Calculated properties

LiInO2 (I41/amd, no. 141), ε_biax = -3% in the (001) plane; PBEsol+D3(BJ); calculated minimum direct band gap: 2.609 eV
W3MoO12 (Pmm2, no. 25); GGA-PBE; calculated bandgap: 0.28 eV
CdI2 (R-3m); r2SCAN+D3(BJ); mean atomic volume: 36.3 Å³ per atom [experiment: CdI2 (P3m1): volume = 35.47 Å³/atom (diffraction)]
VTaC2 (R-3m, no. 166); PET-MAD-S 1.6 (machine-learned potential); mean atomic volume: 10.0 Å³ per atom
InAlN2 (I-42d, no. 122); PET-OMAD-S+D3(BJ) (machine-learned potential); formation enthalpy: -0.79 eV atom⁻¹
SnSi7 (Pm, no. 6), ε_biax = -1% in the (001) plane; PET-MAD-S 1.6 (machine-learned potential); E_strained − E_unstrained: 1.838 meV atom⁻¹; mean in-plane normal stress in the tension-positive convention: -1.371 GPa
CuZr (Cm), +3% biaxial strain in the (010) plane, other dimensions held; GGA-PBEsol; mean NN distance: 2.643 Å; smallest first-neighbour distance of zirconium: 2.719 Å; distance from Zr to its farthest first-shell neighbor: 3.354 Å
YSc6AlN8 (Pmm2, no. 25), shear strain of +4.5% between the [001] and [100] directions; GGA-PBE; mean NN distance: 2.175 Å; smallest first-neighbour distance of yttrium: 2.282 Å; distance from Y to its farthest first-shell neighbor: 2.398 Å
ZrMoPCl (Pmm2, no. 25); LDA (remark: doubtful: it includes the strain energy of another functional's geometry); formation enthalpy: -0.84 eV atom⁻¹
InGaSSe, sheet; LDA; CBM depth below vacuum: 4.58 eV
SnSi3CGe3 (Cm, no. 8), uniaxial strain ε = -0.75% along [010]; GFN1-xTB (tight binding); E_strained − E_unstrained: 0.223 meV atom⁻¹; uniaxial tensile stress (negative in compression): -0.321 GPa
TaNbW2Mo2 (Amm2, no. 38), ε_biax = -0.8% in the (100) plane; GGA-PBEsol; calculated bandgap: 0.00 eV
NaBiO3 (C2/m, no. 12); LAK; calculated bandgap: 1.60 eV [experiment: NaBiO3 (R-3): band gap = 2.62 eV]
ZnCr2S4 (Fd-3m, no. 227), at the lattice parameters of CdCr2S4; r²SCAN; effective mass of electrons: 0.31 m_0
Pt2GeSi (Pmc21, no. 26); SevenNet-0 (machine-learned potential); formation enthalpy: -0.58 eV atom⁻¹
Co5Pt2SiGe3 (P-6m2, no. 187), P = 6 GPa; GGA-PBEsol; magnetization M: 0.34 Bohr magnetons per atom
Ca2BeF6 (Immm, no. 71); GGA-PBEsol; effective mass of electrons: 0.60 m_0
InGaAlAs3 (P3m1); HSE06@PBE; calculated bandgap: 0.90 eV
cubic perovskite CsCdF3 (Pm-3m), -2% biaxial strain in the (001) plane; r²SCAN (remark: without LO-TO splitting); maximum zone-center phonon frequency (no LO-TO splitting): 444 cm⁻¹
LuGa2AlO6 (R3, no. 146); GGA-PBEsol; total (electronic + ionic) dielectric constant: 14.6
TlInV2O6 (R-3, no. 148), R-3-type order, 100% pairs of dissimilar atoms; PET-OMat-S (machine-learned potential); K0: 7 GPa
CsCl-type CoSi (Pm-3m); GGA-PBE; magnetization M: 0.28 Bohr magnetons per atom
CsMn2P2 (I4/mmm, no. 139), ε_biax = -0.8% in the (001) plane; MACE-MPA-0 (machine-learned potential); mean atomic volume: 21.2 Å³ per atom [experiment: unstrained CsMn2P2 (I4/mmm): volume = 23.87 Å³/atom (diffraction)]
AgBiCl4, sheet, on the lattice of NaBiCl4; RPBE+D3 (remark: doubtful); directionally averaged hole effective mass (harmonic mean): 1.449 m_0
CuCo7 (P4/mmm, no. 123); GGA-PBEsol; magnetization M: 1.44 Bohr magnetons per atom
MnHg3 (P4/mmm, no. 123); GGA-PBEsol; mean atomic volume: 19.6 Å³ per atom
orthorhombic perovskite CdSnO3; PBE+D3 (remark: doubtful: it includes the strain energy of another functional's geometry); ΔE relative to R32: -11.33 meV atom⁻¹
Ti3VO8 (C222, no. 21); GGA-PBEsol; largest local magnetic moment (spin contribution): 0.841 μ_B
W2MoSi4Ge2 (C2, no. 5); GGA-PBE; cell parameter a: 4.684 Å; b: 8.151 Å; c-axis length: 6.700 Å; crystallographic density Dx: 9.364 g/cm3; mean NN distance: 2.587 Å; conventional-cell β: 90.20 deg
NbTi3O8 (P2/m, no. 10), ε_biax = -1% in the (010) plane; vdW-DF-cx; E_strained − E_unstrained: 2.698 meV atom⁻¹; mean in-plane normal stress in the tension-positive convention: -3.742 GPa
InGa3Al4N8 (Cm, no. 8), uniaxial strain ε = +1% along [001]; r²SCAN; mean atomic volume: 11.4 Å³ per atom
SnTe, nanosheet, in-plane uniaxial ε = +0.75%, ⊥ shortest lattice translation; GGA-PBE (remark: doubtful: the k-points may have missed a band edge, or a crossing of bands); CBM depth below vacuum: 3.46 eV